Computed values

formula & symmetry & case & method & remark & result & experimental value \\
\hline
Heusler Co2MnSi & Fm-3m & - & DFT (PBE) & doubtful & density of states N(E) averaged over approximately E$_{F}$ ± 0.2 eV 0.289 states/eV per atom; spin polarization ratio near the Fermi energy 99.33 % & - \\
CuAlCr$_{4}$S$_{8}$ & I$\bar{4}$m2 & neutral Cu$_{\mathrm{S}}$ (next to 1 Al and 3 Cr), supercell of 28 atoms & DFT (PBE) & doubtful: the moment doesn't fit the electron count, so bands are partly filled on this k-mesh & total spin moment per cell 23.44 μB; largest single-site spin moment (m$_{max}$) 2.669 μB & - \\
GeBiSbTe4 & R3m & sheet, 1 layer & rev-vdW-DF2 & - & energy of cleavage 0.38 J/m2 & - \\
CuI & P3m1 & 2D sheet, 4-layer stack & HSE06 hybrid DFT & - & calculated lowest direct band-gap energy E$_{dir}$ 2.949 eV & bulk CuI (F-43m): band gap 3.1 eV (approximate value) \\
matlockite-type BaFBr & P4/nmm & Te substituting for Br, 25% Te & HSEsol & - & calculated widest gap in the density of states around E$_{F}$ 3.693 eV; calculated energy gap between occupied and unoccupied states 0.000 eV; total spin moment per cell 1 μB; largest single-site spin moment (m$_{max}$) 0.460 μB & undoped BaFBr (P4/nmm): optical gap 7.6 eV (excitation spectrum threshold) \\
CuTe & - & 2D sheet & DFT (PBEsol) & - & work function 4.47 eV & - \\
NbPS & Immm & neutral P interstitial, 30-atom cell, from the pure elements & r2SCAN meta-GGA & - & ΔE$_{f}$ 3.78 eV & - \\
NiSi & Pmmn & (010)-oriented surface, 8.2 Å slab & DFT (PBEsol) & - & density of states N(E) averaged over approximately E$_{F}$ ± 0.2 eV 0.298 states/eV per atom & - \\
TiMoN$_{2}$ & P3m1 & P$_{\mathrm{N}}$ (site 4 of 4), with 25% phosphorus & revPBE & - & density of states N(E) averaged over approximately E$_{F}$ ± 0.4 eV 0.553 states/eV per atom; total spin moment per cell 0.001 μB; largest single-site spin moment (m$_{max}$) 0.002 μB & - \\
Pd$_{2}$Au$_{3}$Ag & C2/m & (100)-oriented surface, 9.3 Å slab & r2SCAN meta-GGA & - & surface energy per unit area 1.09 J/m2 & - \\
Li$_{4}$Cd$_{2}$SiGeO$_{8}$ & Pm & neutral V$_{\mathrm{Li}}$ (site 1 of 2), 32-atom supercell, referenced to the pure elements & r²SCAN+D3(BJ)-ATM & doubtful: it includes the strain energy of another functional's geometry & ΔE$_{f}$ 5.82 eV & - \\
Ti6NbMoCo16 & I-42m & - & SevenNet-l3i5 (machine-learned potential) & - & ΔH$_{f}$ -0.30 eV atom⁻¹ & - \\
zinc-blende AlP & F$\bar{4}$3m & (110)-oriented surface, 3.9 Å slab & revPBE+D3(BJ) & - & calculated VBM–CBM gap 2.36 eV & bulk AlP (zincblende, F-43m): band gap 2.45 eV (298 K, indirect) \\
GaSe & - & sheet & HSE06+D3(BJ) & - & ionisation energy 6.25 eV & - \\
In5GaSe6 & Cm & sheet, 2 layers & HSE06@PBE & doubtful & ionisation energy 5.93 eV & - \\
Ba$_{2}$SnO$_{4}$ & - & (001) slab, ~13 Å thick & HSE06 hybrid DFT & - & conduction band minimum below the vacuum level 1.07 eV & - \\
YCl$_{3}$ & C2/m & 2D sheet, 2-layer stack & DFT (PBE) & - & ionisation energy 8.27 eV & - \\
Al$_{2}$BN$_{3}$ & - & 2D sheet & PET-MAD-S 1.6 (machine-learned potential) & doubtful: the cell and its end members may not have kept one structure & E$_{mix}$ (reference: BN and AlN sheets of the same type) 85.02 meV atom⁻¹ & - \\
Ru5Rh & C2/m & (100) surface, 19.6 Å film & DFT (PBEsol) & - & calculated VBM–CBM gap 0.00 eV & - \\
GeSb2SeTe3 & - & I substituting for Se in a sheet, 1 in 4 & DFT (PBEsol) & doubtful & work function 4.78 eV & - \\
BP & P6$_{3}$/mmc & 2D sheet, 4-layer stack & rVV10 & doubtful: the gap is so narrow that the bands may be inverted & electron effective mass 0.05 m_e & - \\
Pt$_{2}$Al$_{3}$ & P$\bar{3}$m1 & (10$\bar{1}$0)-oriented surface, 14.6 Å slab & DFT (PBEsol) & - & surface energy per unit area 2.11 J/m2 & - \\
In$_{4}$Sb$_{2}$AsP & P$\bar{4}$2m & neutral In$_{\mathrm{As}}$, supercell of 32 atoms & DFT (PBE) & - & average outward relaxation of the first-neighbor shell around the defect 0.106 angstrom; largest displacement of a host atom 0.209 angstrom & - \\
Bi$_{2}$OS$_{2}$ & P4/nmm & - & HSE06@PBE & - & calculated lowest direct band-gap energy E$_{dir}$ 1.237 eV & optical gap 0.99 eV (from a Tauc plot that assumes a direct transition, at an unstated temperature, by diffuse reflectance, on a powder) \\
AlGa$_{3}$Sb$_{2}$As$_{2}$ & Fmm2 & - & PET-OMat-S (machine-learned potential) & - & longitudinal acoustic velocity (polycrystalline average) 4.455 km s⁻¹; aggregate shear-wave velocity V$_{S}$ 2.611 km s⁻¹; θ$_{D}$^el 287.9 K & - \\
Sb$_{4}$S$_{3}$Se$_{3}$ & Pm & 2D sheet, 1-layer & HSE06+D3(BJ) & doubtful & ionisation energy 5.83 eV & - \\
PtNiAl2 & P21 & (100) surface, 9.5 Å film & PET-OMat-S (machine-learned potential) & - & surface energy per unit area 1.55 J/m2 & - \\
β-ZrNCl & - & 2D sheet, 2-layer stack & SevenNet-l3i5+D3(BJ) (machine-learned potential) & - & energy of cleavage 0.31 J/m2 & - \\
Sb$_{2}$Se$_{3}$ & Pnma & 2D sheet, 2-layer stack & DFT-LDA & doubtful & electron effective mass 0.19 m_e & - \\
WN & P6$_{3}$mc & (10$\bar{1}$0)-oriented surface, 7.6 Å slab & DFT (PBEsol) & - & work function 4.45 eV & WN (phase not stated): work function 5 eV \\
In$_{2}$GaNAs$_{2}$ & Imm2 & (100)-oriented surface, 7.7 Å slab & PET-OMAD-S (machine-learned potential) & - & surface energy per unit area 0.37 J/m2 & - \\
Sn$_{3}$Si & P$\bar{4}$m2 & - & DFT (PBE) & - & shear modulus (VRH average) 26.08 GPa; VRH-averaged elastic modulus E 65.25 GPa; ΔH$_{mix}$ from the Fd$\bar{3}$m end members Si and Sn 111.4 meV atom⁻¹; Poisson's ratio ν$_{H}$ in the Hill approximation 0.251; longitudinal acoustic velocity (polycrystalline average) 3.975 km s⁻¹; aggregate shear-wave velocity V$_{S}$ 2.292 km s⁻¹ & - \\